Simulation summary

* AsIMgZn (No. 156): LDA elastic stiffness coefficient c33 34.77 GPa, elastic stiffness coefficient c44 3.96 GPa, Poisson's ratio (Voigt–Reuss–Hill average) 0.417, aggregate compressional wave velocity VP 2.999 km/s, S-wave velocity of the polycrystalline material 1.133 km/s, elastic-constant Debye temperature TD 126.2 K
* AlAs3In2 (No. 119): PBEsol elastic stiffness coefficient c33 85.74 GPa, elastic stiffness coefficient c44 39.57 GPa, Poisson's ratio (Voigt–Reuss–Hill average) 0.287, empirically estimated Vickers hardness 4.568 GPa, aggregate compressional wave velocity VP 4.471 km/s, S-wave velocity of the polycrystalline material 2.444 km/s
* MoNbS4 (No. 160): GFN1-xTB (tight binding) elastic stiffness coefficient c33 92.03 GPa, elastic stiffness coefficient c44 4.19 GPa, Poisson's ratio (Voigt–Reuss–Hill average) 0.335
* HfO2 (P42/nmc): PBEsol elastic stiffness coefficient c33 321.6 GPa, elastic stiffness coefficient c44 24.29 GPa, Poisson's ratio (Voigt–Reuss–Hill average) 0.345; vs experiment: HfO2 (phase not stated): Poisson's ratio = 0.25 (bulk value)
* NbSi3C2Ge2 (P3m1): GFN1-xTB (tight binding) elastic stiffness coefficient c33 194.2 GPa, elastic stiffness coefficient c44 22.76 GPa, Poisson's ratio (Voigt–Reuss–Hill average) 0.357, aggregate compressional wave velocity VP 5.633 km/s, S-wave velocity of the polycrystalline material 2.654 km/s, elastic-constant Debye temperature TD 348.3 K
* Ge5Si4Ta (No. 119): GFN1-xTB (tight binding) elastic stiffness coefficient c33 124.4 GPa, elastic stiffness coefficient c44 12.71 GPa
* Y2Si3N4O3 (P-421m): PBE elastic stiffness coefficient c33 268.4 GPa, elastic stiffness coefficient c44 74.70 GPa, Poisson's ratio (Voigt–Reuss–Hill average) 0.255, aggregate compressional wave velocity VP 8.094 km/s, S-wave velocity of the polycrystalline material 4.641 km/s, elastic-constant Debye temperature TD 670.1 K
* AlB2-type B2Hf: r2SCAN elastic stiffness coefficient c33 467.0 GPa, elastic stiffness coefficient c44 273.5 GPa, Poisson's ratio (Voigt–Reuss–Hill average) 0.133, aggregate compressional wave velocity VP 7.315 km/s, S-wave velocity of the polycrystalline material 4.759 km/s, elastic-constant Debye temperature TD 724.5 K; vs experiment: Poisson's ratio = 0.12 (polycrystal), Debye temperature = 499 K (calorimetric, low temperature, acoustic modes only convention, low-temperature heat capacity)